H-type La2Si2O7 (P-1), +1.5% uniaxial strain along [010] by GGA-PBEsol => volume 13.1 Å³ per atom [experimental value: unstrained La2Si2O7 (P-1): volume 13.17 Å³/atom (diffraction)]
AgInSe2 (Ama2) by MACE-MPA-0 (machine-learned potential) => volume 29.2 Å³ per atom [experimental value: AgInSe2 (I-42d): volume 27.27 Å³/atom (diffraction)]
CoRuO3 (R-3) by SevenNet-0 (machine-learned potential) => volume 10.7 Å³ per atom
BeCd2Mg3Se6 (P3m1) by SG4 => volume 25.2 Å³ per atom
Ag3SH2 (Immm) by r²SCAN => volume 14.3 Å³ per atom
NiPdPt2Fe2 (P4mm) by SCAN+rVV10 => volume 13.1 Å³ per atom
wurtzite InSb by r²SCAN => volume 35.2 Å³ per atom [experimental value: InSb (F-43m): volume 33.98 Å³/atom (diffraction)]
TiHfGe2O8 (Imm2), (001) biaxial strain, ε = -0.75% by HSE => volume 10.2 Å³ per atom
ZrCr4Se8 (P-3m1) by SevenNet-l3i5 (machine-learned potential) => volume 21.2 Å³ per atom
AlNiCo (P3m1) by r²SCAN (remark: doubtful) => volume 12.0 Å³ per atom
GaNi3 (Fm-3m) by GGA-PBEsol => volume 11.0 Å³ per atom
ZnIn2SiO4 (C2/m) by r²SCAN => volume 12.1 Å³ per atom
AlGa6AsSb6 (R3m), at a pressure of 2 GPa by PET-OMAD-S (machine-learned potential) => volume 26.8 Å³ per atom
Al2Cu3Ti (P63/mmc) by r²SCAN => volume 13.5 Å³ per atom
MgZn7Se7Te (P3m1) by PET-OMAD-S (machine-learned potential) => volume 23.5 Å³ per atom
TlRhTaLi (F-43m) by HSE => volume 15.8 Å³ per atom
α-KrF2 by SevenNet-l3i5+D3(BJ) (machine-learned potential) => volume 20.0 Å³ per atom
Ni2PtRu7 (P3m1) by PET-OMat-S (machine-learned potential) => volume 13.5 Å³ per atom
RuCuCo (Pmm2) by r²SCAN => volume 12.3 Å³ per atom
Co3WSi5 (I-4m2) by PET-OMat-S (machine-learned potential) => volume 13.4 Å³ per atom
Co3AlRu3 (R3m), -1.2% [0001] uniaxial strain by r²SCAN (remark: not the ground state; doubtful) => volume 12.8 Å³ per atom
Zn2HgCdTe4 (Pm), Pm-ordered, unlike-pair fraction 46% by Stillinger-Weber (force field) => volume 31.0 Å³ per atom
Nb5CN4 (R-3m) by PET-OMat-S (machine-learned potential) => volume 11.2 Å³ per atom
Ni3Rh3IrMo (P-4m2) by HSE => volume 12.7 Å³ per atom